crystal & space group & case & observed & functional & remark & highest zone-center phonon frequency [cm-1] \\
\hline
rhombohedral Sb & No. 166 & -0.75% uniaxial deformation along [0001] & unstrained Sb (rhombohedral beta-antimony, R-3m): highest zone-centre phonon 150.1 cm⁻¹ (Raman microscopy) & GGA-PBE & without LO-TO splitting & 144 \\
HfTe2 & P-3m1 & -1.5% uniaxial strain along [1-100] & - & r²SCAN+rVV10 & without LO-TO splitting & 183 \\
InTe & No. 140 & ε_biax = +3% in the (001) plane, all other strains zero & - & SevenNet-l3i5 (machine-learned potential) & without LO-TO splitting & 162 \\
γ-TiCu & P4/nmm & at 4 GPa & - & PET-OMAD-S (machine-learned potential) & without LO-TO splitting & 316 \\
MgZnO2 & R3m & +1.5% biaxial strain in the (0001) plane & - & WC & without LO-TO splitting & 537 \\
CdHgI4 & No. 12 & - & - & PBE+D3(BJ) & without LO-TO splitting & 123 \\
Ge3Hf3N8 & No. 174 & - & - & PET-OMat-S (machine-learned potential) & without LO-TO splitting & 834 \\
Na2CaOF2 & No. 123 & ε_biax = -0.5% in the (001) plane & - & GGA-PBEsol & without LO-TO splitting & 396 \\